Simulation summary

ScInO3 in R-3 by Boltzmann equation in the hybrid HSE06 -> HSE06 BTE fraction of phonon thermal conductivity arising from intermode tunneling at 300 K 3.19 %, κL anisotropy (max/min) at 300 K from the HSE06 phonon BTE 1.03, lattice thermal conductivity along the least conductive direction at 300 K (BTE, HSE06) 10.74 W/m·K, avg. phonon linewidth/frequency (300 K, BTE, HSE06) 1.80 %, directionally averaged HSE06 κL at 300 K 10.96 W/m·K
ScHO in Pnma by Boltzmann equation in the hybrid HSE06 -> HSE06 BTE fraction of phonon thermal conductivity arising from intermode tunneling at 300 K 3.76 %, κL anisotropy (max/min) at 300 K from the HSE06 phonon BTE 1.15, lattice thermal conductivity along the least conductive direction at 300 K (BTE, HSE06) 8.57 W/m·K, avg. phonon linewidth/frequency (300 K, BTE, HSE06) 2.57 %, directionally averaged HSE06 κL at 300 K 9.3 W/m·K
Ba2Ta2O7 in Cmcm by Boltzmann equation in the hybrid HSE06 -> HSE06 BTE fraction of phonon thermal conductivity arising from intermode tunneling at 300 K 15.27 %, avg. phonon linewidth/frequency (300 K, BTE, HSE06) 3.22 %, average lattice thermal conductivity at 300 K from the Boltzmann transport equation (HSE06) 3.36 W/m·K, κl,avg (HSE06, T = 300 K, grain size 20 nm) 2.2 W/m·K
Li2CuSb in Cmcm by Boltzmann equation in the hybrid HSE06 -> HSE06 BTE fraction of phonon thermal conductivity arising from intermode tunneling at 300 K 6.03 %, mean relative phonon linewidth at 300 K (HSE06) 4.2 %
LiPtAsO5 in C2/c by Boltzmann equation in the hybrid HSE06 -> HSE06 BTE fraction of phonon thermal conductivity arising from intermode tunneling at 300 K 2.06 %, mean relative phonon linewidth at 300 K (HSE06) 1.1 %, average lattice thermal conductivity at 300 K from the Boltzmann transport equation (HSE06) 23.35 W/m·K
β-gallium sesquioxide by Boltzmann equation in the hybrid HSE06 -> HSE06 BTE fraction of phonon thermal conductivity arising from intermode tunneling at 300 K 2.02 %, κL anisotropy (max/min) at 300 K from the HSE06 phonon BTE 1.65, κL along the lowest-κL direction (HSE06, 300 K) 12.6 W/m·K, avg. phonon linewidth/frequency (300 K, BTE, HSE06) 1.42 %, average lattice thermal conductivity at 300 K from the Boltzmann transport equation (HSE06) 16.35 W/m·K [measured: thermal conductivity 21 W/(m K) (β)]
ZnGa4As4S in R3m by Boltzmann equation in the hybrid HSE06 -> HSE06 BTE fraction of phonon thermal conductivity arising from intermode tunneling at 300 K 0.90 %, κL anisotropy (max/min) at 300 K from the HSE06 phonon BTE 1.31, lattice thermal conductivity along the least conductive direction at 300 K (BTE, HSE06) 16.83 W/m·K, avg. phonon linewidth/frequency (300 K, BTE, HSE06) 1.02 %, directionally averaged HSE06 κL at 300 K 20.3 W/m·K
CaV2O5 in Pmmn by Boltzmann equation in the hybrid HSE06 -> HSE06 BTE fraction of phonon thermal conductivity arising from intermode tunneling at 300 K 5.74 %, mean relative phonon linewidth at 300 K (HSE06) 1.8 %
BaSnTeO6 in P312 by Boltzmann equation in the hybrid HSE06 -> HSE06 BTE fraction of phonon thermal conductivity arising from intermode tunneling at 300 K 1.94 %, κL anisotropy (max/min) at 300 K from the HSE06 phonon BTE 2.16, lattice thermal conductivity along the least conductive direction at 300 K (BTE, HSE06) 3.85 W/m·K, avg. phonon linewidth/frequency (300 K, BTE, HSE06) 0.99 %, directionally averaged HSE06 κL at 300 K 6.8 W/m·K
Sc4C3 in I-43d by Boltzmann equation in the hybrid HSE06 -> HSE06 BTE fraction of phonon thermal conductivity arising from intermode tunneling at 300 K 6.43 %, κL anisotropy (max/min) at 300 K from the HSE06 phonon BTE 1.00, lattice thermal conductivity along the least conductive direction at 300 K (BTE, HSE06) 11.79 W/m·K, avg. phonon linewidth/frequency (300 K, BTE, HSE06) 0.96 %, directionally averaged HSE06 κL at 300 K 11.8 W/m·K
Rb3Ca2VMo2O12 in C2/c by Boltzmann equation in the hybrid HSE06 -> HSE06 BTE fraction of phonon thermal conductivity arising from intermode tunneling at 300 K 45.63 %, κL anisotropy (max/min) at 300 K from the HSE06 phonon BTE 1.56, lattice thermal conductivity along the least conductive direction at 300 K (BTE, HSE06) 0.69 W/m·K, avg. phonon linewidth/frequency (300 K, BTE, HSE06) 5.02 %, directionally averaged HSE06 κL at 300 K 0.85 W/m·K
LiGa2Al4SnAs7 in P3m1 by Boltzmann equation in the hybrid HSE06 -> HSE06 BTE fraction of phonon thermal conductivity arising from intermode tunneling at 300 K 1.90 %, mean relative phonon linewidth at 300 K (HSE06) 2.0 %, average lattice thermal conductivity at 300 K from the Boltzmann transport equation (HSE06) 7.72 W/m·K
CuBe2BS4 in Pmn21 by Boltzmann equation in the hybrid HSE06 -> HSE06 BTE fraction of phonon thermal conductivity arising from intermode tunneling at 300 K 1.32 %, κL anisotropy (max/min) at 300 K from the HSE06 phonon BTE 1.19, lattice thermal conductivity along the least conductive direction at 300 K (BTE, HSE06) 16.12 W/m·K, avg. phonon linewidth/frequency (300 K, BTE, HSE06) 0.87 %, directionally averaged HSE06 κL at 300 K 17.5 W/m·K
ZnAl10O16 in R3m by Boltzmann equation in the hybrid HSE06 -> HSE06 BTE fraction of phonon thermal conductivity arising from intermode tunneling at 300 K 6.55 %, κL anisotropy (max/min) at 300 K from the HSE06 phonon BTE 1.01, lattice thermal conductivity along the least conductive direction at 300 K (BTE, HSE06) 21.46 W/m·K, avg. phonon linewidth/frequency (300 K, BTE, HSE06) 0.81 %, average lattice thermal conductivity at 300 K from the Boltzmann transport equation (HSE06) 21.59 W/m·K, κl,avg (HSE06, T = 300 K, grain size 20 nm) 5.3 W/m·K
chalcopyrite MgSnP2 by Boltzmann equation in the hybrid HSE06 -> HSE06 BTE fraction of phonon thermal conductivity arising from intermode tunneling at 300 K 0.63 %, κL anisotropy (max/min) at 300 K from the HSE06 phonon BTE 1.17, κL along the lowest-κL direction (HSE06, 300 K) 19.2 W/m·K, avg. phonon linewidth/frequency (300 K, BTE, HSE06) 0.72 %, average lattice thermal conductivity at 300 K from the Boltzmann transport equation (HSE06) 20.25 W/m·K
Gd2S3-type Y2O3 in Pnma by Boltzmann equation in the hybrid HSE06 -> HSE06 BTE fraction of phonon thermal conductivity arising from intermode tunneling at 300 K 21.65 %, lattice thermal conductivity anisotropy κ_max/κ_min at 300 K (HSE06) 2.6, κL along the lowest-κL direction (HSE06, 300 K) 1.62 W/m·K, mean relative phonon linewidth at 300 K (HSE06) 4.9 %, average lattice thermal conductivity at 300 K from the Boltzmann transport equation (HSE06) 2.91 W/m·K [measured: Y2O3 (cubic, Ia-3): thermal conductivity 14 W/(m K) (polycrystal, 300 K)]
GaCrF6 in Imma by Boltzmann equation in the hybrid HSE06 -> HSE06 BTE fraction of phonon thermal conductivity arising from intermode tunneling at 300 K 5.35 %, avg. phonon linewidth/frequency (300 K, BTE, HSE06) 1.67 %
half-Heusler ScNiSb by Boltzmann equation in the hybrid HSE06 -> HSE06 BTE fraction of phonon thermal conductivity arising from intermode tunneling at 300 K 0.34 %, κL anisotropy (max/min) at 300 K from the HSE06 phonon BTE 1.00, lattice thermal conductivity along the least conductive direction at 300 K (BTE, HSE06) 14.43 W/m·K, avg. phonon linewidth/frequency (300 K, BTE, HSE06) 0.46 %, directionally averaged HSE06 κL at 300 K 14.43 W/m·K [measured: thermal conductivity 8.1 W/(m K) (295 K, measured total)]